GGA-PBEsol gives K2NaZrOF5 in I4mm (remark: doubtful) an orientationally averaged effective hole mass (harmonic average) of 5.725 m0.

r2SCAN meta-GGA predicts that Rb2MnFeC6N6 in Fm-3m (uniaxial strain ∥ [111]: -1%) (remark: doubtful: the cells may be in different spin or electronic states, so their differences needn't come from the stated change) has a V/N of 15.6 Å3/atom.

GW (G0W0 from r²SCAN) predicts that Se in C222_1 (uniaxial strain ∥ [010]: -1%) has a calculated direct gap Eg,dir of 2.124 eV. Experiment gives unstrained Se (P3221) a smallest direct gap of 1.95 eV (at an unstated temperature).

r2SCAN meta-GGA gives Sc4Sb2PSe in P4/mmm (at the lattice parameters of Sc4As2PSe) a bulk modulus B0 of 128 GPa.

HSE12 gives NbHfPt2S8 in C2/m a density of electronic states g(E) within roughly 0.4 eV on either side of the Fermi level of 0.164 states/eV per atom.

PET-OMat-S (machine-learned potential) predicts that HgCd7S6Se2 in P3m1 (remark: without LO-TO splitting) has a highest phonon wavenumber at q = 0 (without LO–TO splitting) of 279 1/cm.

DFT-LDA gives TiTaO4 in P2/c a density of electronic states g(E) within roughly 0.4 eV on either side of the Fermi level of 0.520 states/eV per atom, a near-EF spin polarization of 41.51 % and a maximum local spin moment of 0.577 μB.

GGA-PBEsol predicts that Au2AgSn4 in R-3m (3 GPa) has a density of electronic states g(E) within roughly 0.2 eV on either side of the Fermi level of 0.385 states/eV per atom.

PET-OMat-S (machine-learned potential) gives Mn4Co2GaSi in P-4m2 a V/N of 11.5 Å3/atom.

HSE06 hybrid DFT predicts that LuAsO3 in R3m has a calculated band gap of 5.59 eV.

r2SCAN meta-GGA gives Zr3TaIn2C2 in P3m1 a density of electronic states g(E) within roughly 0.2 eV on either side of the Fermi level of 0.333 states/eV per atom, a shear modulus (VRH average) of 89.21 GPa, a Hill Young's modulus EH of 219.7 GPa, an elastic constant C11 of 251.5 GPa, an elastic constant C12 of 61.82 GPa and an elastic constant C13 of 90.05 GPa.

MACE-MPA-0 (machine-learned potential) predicts that Ti5CuNi2 in P4/mmm has an isotropic aggregate VS of 2.475 km/s and a Debye temperature from elastic constants of 341.2 K.